{"formula": "Ca3Hg2As4", "sg": "C2/m", "xc": "DFT-r2SCAN", "atomic volume [A^3/atom]": 24}
{"formula": "hexagonal Sb3S3O", "sg": "P6_3/m", "xc": "DFT (LDA)", "atomic volume [A^3/atom]": 23}
{"formula": "hexagonal Hf6CuGa2", "sg": "P-62m", "xc": "AM05", "atomic volume [A^3/atom]": 19}
{"formula": "orthorhombic CrOs3", "sg": "Pmmn", "xc": "DFT-HSE06", "atomic volume [A^3/atom]": 13}
{"formula": "trigonal Ga2Al4P5As", "sg": "P3m1", "case": "-4.5% biaxial strain in the (0001) plane", "xc": "DFT-HSE06", "atomic volume [A^3/atom]": 19}
{"formula": "cubic TiF3Cl", "sg": "Pm-3m", "xc": "PET-OMat-S (machine-learned potential)", "atomic volume [A^3/atom]": 13}
{"formula": "tetragonal Ca3Ag2Ga", "sg": "P4/mmm", "case": "-2% biaxial strain in the (100) plane", "xc": "DFT-r2SCAN", "atomic volume [A^3/atom]": 24}
{"formula": "Ba2AuCuAs2", "sg": "P-6m2", "case": "at 4 GPa", "xc": "DFT-PBEsol", "atomic volume [A^3/atom]": 24}
{"formula": "KAu2P", "sg": "I-42d", "case": "-0.75% biaxial strain in the (001) plane", "xc": "DFT-r2SCAN", "atomic volume [A^3/atom]": 30}
{"formula": "tetragonal Ta3Ir4Al", "sg": "P4/mmm", "xc": "DFT-PBEsol", "atomic volume [A^3/atom]": 15}
{"formula": "orthorhombic PbCd2SSe2", "sg": "Imm2", "xc": "DFT-PBEsol", "atomic volume [A^3/atom]": 30}
{"formula": "trigonal BaSi2", "case": "-1.6% uniaxial strain along [11-20]", "xc": "SevenNet-l3i5 (machine-learned potential)", "atomic volume [A^3/atom]": 26, "measured": "unstrained BaSi2 (P-3m1): volume 25.20 Å³/atom (diffraction)"}
{"formula": "trigonal Sn2PtS3Se3", "sg": "P3m1", "xc": "rev-vdW-DF2", "atomic volume [A^3/atom]": 23}
{"formula": "D019 Co3Pt", "case": "spins parallel", "xc": "DFT-PBEsol", "atomic volume [A^3/atom]": 12}
{"formula": "monoclinic Pd6Cu", "sg": "C2/m", "xc": "MACE-MPA-0 (machine-learned potential)", "atomic volume [A^3/atom]": 15}
{"formula": "KLiMnO2", "sg": "C2/m", "case": "spins alternating (010) planes", "xc": "DFT-PBEsol", "atomic volume [A^3/atom]": 13}